Within DFT-PBEsol, ordered Si0.5Ge0.5 (P-6m2) (+1.5% (10-10) biaxial strain, out-of-plane dimension fixed) (remark: without LO-TO splitting) is found to have a highest zone-center phonon frequency of 442 cm-1. As measured, Si0.5Ge0.5 (diamond-type random alloy, Fd-3m) has a highest zone-centre phonon of 490 cm⁻¹ (film, 300 K, Raman scattering). Within evGW0@r2SCAN, Cd2HgS3 (Imm2) is found to have a calculated smallest direct gap of 1.502 eV.